Calculated properties

According to PBE+U, Ba4La2Co6O13 (space group Fmmm) has a length of lattice vector a of 7.971 angstrom, a unit-cell parameter b of 8.239 angstrom and a c of 23.13 angstrom.
At the GGA-PBE level, YTiZr2 (space group P3m1) shows a length of lattice vector a of 3.257 angstrom, a c of 30.98 angstrom, a mass per unit volume of 5.586 g/cm³, a mean distance to the closest neighbouring atom of 3.082 angstrom, a d_min(Zr–first shell) of 2.980 angstrom and a maximum distance from Zr to its first-shell neighbors of 3.433 angstrom.
At the GGA-PBE level, SiGe (space group No. 187) shows a length of lattice vector a of 3.948 angstrom, a c of 13.04 angstrom, a mass per unit volume of 3.802 g/cm³, a mean distance to the closest neighbouring atom of 2.418 angstrom, a d_min(Si–first shell) of 2.391 angstrom and a maximum distance from Si to its first-shell neighbors of 2.436 angstrom.
At the GGA-PBE level, wurtzite InSb (space group P63mc) (-0.8% biaxial strain in the (0001) plane) shows a length of lattice vector a of 4.644 angstrom, a c of 7.729 angstrom, a mass per unit volume of 5.443 g/cm³, a mean distance to the closest neighbouring atom of 2.857 angstrom, a d_min(In–first shell) of 2.857 angstrom and a maximum distance from In to its first-shell neighbors of 2.877 angstrom. In experiments on InSb (P63mc), a = 4.571, c = 7.522 Å (nanostructure, X-ray diffraction). In experiments on unstrained InSb (cubic, F-43m), the density is 5.775 g/cm³ (300 K).
According to GGA-PBEsol, SrAlGe (space group No. 187) has a length of lattice vector a of 4.287 angstrom, a c of 4.661 angstrom, a mass per unit volume of 4.191 g/cm³ and a mean distance to the closest neighbouring atom of 2.783 angstrom. Experimentally, it has a = 4.304, c = 4.741 Å (experimental lattice constant quoted from Evans et al.).
At the GGA-PBEsol level, PtNiGeSi (space group No. 6) (+1% (100) biaxial strain) shows a length of lattice vector a of 5.429 angstrom, a unit-cell parameter b of 3.508 angstrom, a c of 5.934 angstrom, a mass per unit volume of 10.42 g/cm³, a mean distance to the closest neighbouring atom of 2.363 angstrom and a d_min(Pt–first shell) of 2.376 angstrom.
At the GGA-PBEsol level, PtNi3GeSi3 (space group Pm) (-1.2% uniaxial strain along [010]) shows a length of lattice vector a of 5.278 angstrom, a unit-cell parameter b of 3.404 angstrom, a c of 5.757 angstrom, a mass per unit volume of 8.478 g/cm³, a mean distance to the closest neighbouring atom of 2.318 angstrom and a d_min(Pt–first shell) of 2.365 angstrom.
At the GGA-PBEsol level, CdZn3O4 (space group No. 156) (+1.5% strain applied along the [0001] axis) shows a length of lattice vector a of 3.272 angstrom, a c of 11.03 angstrom, a mass per unit volume of 6.046 g/cm³, a mean distance to the closest neighbouring atom of 1.987 angstrom, a d_min(O–first shell) of 1.944 angstrom and a maximum distance from O to its first-shell neighbors of 2.201 angstrom.
According to GGA-PBEsol, AlTaO4 (space group No. 36) (-1.5% (001) biaxial strain) has a length of lattice vector a of 3.564 angstrom, a unit-cell parameter b of 15.70 angstrom, a c of 5.028 angstrom, a mass per unit volume of 6.422 g/cm³, a mean distance to the closest neighbouring atom of 1.830 angstrom and a d_min(Ta–first shell) of 1.813 angstrom. Experiment gives unstrained AlTaO4 (alumotantite, Pbcn) a density of 7.47 g/cm³.
At the PBE+D3(BJ) level, Ru2Cl3Br3 (space group No. 6) (+0.5% (001) biaxial strain) shows a length of lattice vector a of 6.328 angstrom, a unit-cell parameter b of 5.760 angstrom, a c of 10.82 angstrom, a mass per unit volume of 4.615 g/cm³, a mean distance to the closest neighbouring atom of 2.413 angstrom and a d_min(Ru–first shell) of 2.360 angstrom.
According to GGA-PBEsol, Al3GaSb2As2 (space group No. 35) (+3.6% (001) biaxial strain) has a length of lattice vector a of 8.664 angstrom, a unit-cell parameter b of 8.666 angstrom, a c of 5.706 angstrom, a mass per unit volume of 4.218 g/cm³, a mean distance to the closest neighbouring atom of 2.561 angstrom and a d_min(Sb–first shell) of 2.643 angstrom.
At the GGA-PBEsol level, HfO2 (space group Pca21) (-0.75% biaxial strain in the (001) plane) shows a length of lattice vector a of 5.191 angstrom, a unit-cell parameter b of 4.988 angstrom, a c of 5.072 angstrom, a mass per unit volume of 10.64 g/cm³, a mean distance to the closest neighbouring atom of 2.062 angstrom and a d_min(O–first shell) of 2.033 angstrom. In the lab, unstrained HfO2 (phase not stated) shows a density of 10.2 g/cm³.
At the r²SCAN level, Ga3Al3N4As2 (space group No. 25) (+2% strain applied along the [010] axis) shows a length of lattice vector a of 3.407 angstrom, a unit-cell parameter b of 3.533 angstrom, a c of 14.21 angstrom, a mass per unit volume of 4.816 g/cm³, a mean distance to the closest neighbouring atom of 2.034 angstrom and a d_min(As–first shell) of 2.346 angstrom.
At the GGA-PBE level, ZnCuRh4O8 (space group No. 216) (-1.2% (111) biaxial strain) shows a length of lattice vector a of 8.587 angstrom, a mass per unit volume of 7.016 g/cm³, a mean distance to the closest neighbouring atom of 2.029 angstrom, a d_min(Zn–first shell) of 2.006 angstrom and a maximum distance from Zn to its first-shell neighbors of 2.016 angstrom.
At the GGA-PBEsol level, BaSrTi2O6 (space group Amm2) (at 8 GPa) shows a length of lattice vector a of 7.761 angstrom, a unit-cell parameter b of 5.490 angstrom, a c of 5.490 angstrom, a mass per unit volume of 5.916 g/cm³, a mean distance to the closest neighbouring atom of 2.089 angstrom and a d_min(Sr–first shell) of 2.702 angstrom.
At the GGA-PBE level, Al4As3Sb (space group No. 25) shows a length of lattice vector a of 4.143 angstrom, a unit-cell parameter b of 8.295 angstrom, a c of 5.842 angstrom, a mass per unit volume of 3.759 g/cm³, a mean distance to the closest neighbouring atom of 2.510 angstrom and a d_min(Sb–first shell) of 2.638 angstrom.
At the r²SCAN level, stannite Cu2HgGeS4 (space group No. 121) shows a length of lattice vector a of 5.507 angstrom, a c of 10.49 angstrom, a mass per unit volume of 5.516 g/cm³, a mean distance to the closest neighbouring atom of 2.304 angstrom, a d_min(Hg–first shell) of 2.567 angstrom and a maximum distance from Hg to its first-shell neighbors of 2.567 angstrom. As measured, it has a = 5.49, c = 10.55 Å (stannite, 300 K) and a density of 5.5339 g/cm³ (tetragonal, low-temperature modification, X-ray density).
According to GGA-PBE, AgAuCd2Bi2 (space group No. 160) (+1% (0001) biaxial strain) has a length of lattice vector a of 4.879 angstrom, a c of 23.27 angstrom, a mass per unit volume of 9.838 g/cm³, a mean distance to the closest neighbouring atom of 2.943 angstrom, a d_min(Au–first shell) of 2.937 angstrom and a maximum distance from Au to its first-shell neighbors of 2.971 angstrom.
At the r²SCAN level, NaCdSb (space group Pnma) shows a length of lattice vector a of 7.992 angstrom, a unit-cell parameter b of 4.745 angstrom, a c of 8.524 angstrom, a mass per unit volume of 5.285 g/cm³, a mean distance to the closest neighbouring atom of 2.997 angstrom and a d_min(Cd–first shell) of 2.890 angstrom.
At the GGA-PBE level, YSc2AlN4 (space group No. 139) (-1.2% strain applied along the [001] axis) shows a length of lattice vector a of 4.629 angstrom, a c of 8.726 angstrom, a mass per unit volume of 4.651 g/cm³, a mean distance to the closest neighbouring atom of 2.131 angstrom, a d_min(Y–first shell) of 2.314 angstrom and a maximum distance from Y to its first-shell neighbors of 2.360 angstrom.
At the GGA-PBE level, calcite-type ScBO3 (+2% (11-20) biaxial strain) shows a length of lattice vector a of 4.857 angstrom, a c of 15.78 angstrom, a mass per unit volume of 3.262 g/cm³, a mean distance to the closest neighbouring atom of 1.543 angstrom, a d_min(B–first shell) of 1.389 angstrom and a maximum distance from B to its first-shell neighbors of 1.393 angstrom. Experimentally, unstrained ScBO3 (calcite, R-3c) has a = 4.748, c = 15.262 Å and a density of 3.47 g/cm³ (X-ray).
At the r²SCAN level, Ag2Cu3InSn2 (space group No. 6) (at 3 GPa) shows a length of lattice vector a of 5.314 angstrom, a unit-cell parameter b of 4.151 angstrom, a c of 6.370 angstrom, a mass per unit volume of 9.036 g/cm³, a mean distance to the closest neighbouring atom of 2.629 angstrom and a d_min(In–first shell) of 2.708 angstrom.
According to GGA-PBE, InScO3 (space group No. 12) (+2% (010) biaxial strain) has a length of lattice vector a of 12.34 angstrom, a unit-cell parameter b of 3.213 angstrom, a c of 7.040 angstrom, a mass per unit volume of 5.141 g/cm³, a mean distance to the closest neighbouring atom of 2.091 angstrom and a d_min(Sc–first shell) of 2.035 angstrom.
At the r²SCAN level, GeSi3O8 (space group No. 5) shows a length of lattice vector a of 7.059 angstrom, a unit-cell parameter b of 7.051 angstrom, a c of 6.929 angstrom, a mass per unit volume of 2.743 g/cm³, a mean distance to the closest neighbouring atom of 1.626 angstrom and a lattice angle β of the conventional cell of 90.22 deg.
At the GGA-PBEsol level, Na2NbNO6 (space group R32) (at 7.5 GPa) shows a length of lattice vector a of 5.293 angstrom, a c of 14.54 angstrom, a mass per unit volume of 3.516 g/cm³, a mean distance to the closest neighbouring atom of 1.650 angstrom, a d_min(Na–first shell) of 2.168 angstrom and a maximum distance from Na to its first-shell neighbors of 2.168 angstrom.
According to PBE+D3(BJ), BiSbSe3 (space group R3m) has a length of lattice vector a of 4.085 angstrom, a c of 28.23 angstrom, a mass per unit volume of 6.932 g/cm³, a mean distance to the closest neighbouring atom of 2.865 angstrom, a d_min(Se–first shell) of 2.810 angstrom and a maximum distance from Se to its first-shell neighbors of 3.058 angstrom.
At the GGA-PBE level, TaMo3As4 (space group No. 25) shows a length of lattice vector a of 3.365 angstrom, a unit-cell parameter b of 6.776 angstrom, a c of 5.852 angstrom, a mass per unit volume of 9.562 g/cm³ and a mean distance to the closest neighbouring atom of 2.569 angstrom.
According to GGA-PBEsol, In3GaPAs3 (space group No. 25) has a length of lattice vector a of 4.190 angstrom, a unit-cell parameter b of 4.194 angstrom, a c of 11.89 angstrom, a mass per unit volume of 5.325 g/cm³ and a mean distance to the closest neighbouring atom of 2.545 angstrom.
According to GGA-PBE, Rb2Sn2O3 (space group No. 166) (+1% (0001) biaxial strain) has a length of lattice vector a of 6.300 angstrom, a c of 15.30 angstrom, a mass per unit volume of 4.321 g/cm³, a mean distance to the closest neighbouring atom of 2.392 angstrom, a d_min(O–first shell) of 2.092 angstrom and a maximum distance from O to its first-shell neighbors of 2.092 angstrom. Experimentally, unstrained Rb2Sn2O3 (R-3m) has a = 6.086, c = 15.101 Å (diffraction).
According to GGA-PBE, Zr8FeCo3 (space group No. 21) has a length of lattice vector a of 5.607 angstrom, a unit-cell parameter b of 8.910 angstrom and a c of 8.911 angstrom.
According to GGA-PBEsol, GaAl3N4 (space group No. 115) (at 10 GPa) has a length of lattice vector a of 3.073 angstrom, a c of 8.657 angstrom, a mass per unit volume of 4.198 g/cm³, a mean distance to the closest neighbouring atom of 1.872 angstrom, a d_min(N–first shell) of 1.864 angstrom and a maximum distance from N to its first-shell neighbors of 1.914 angstrom.
According to GGA-PBEsol, ScCoBC (space group No. 99) has a length of lattice vector a of 3.386 angstrom, a c of 7.296 angstrom, a mass per unit volume of 5.030 g/cm³ and a mean distance to the closest neighbouring atom of 1.825 angstrom.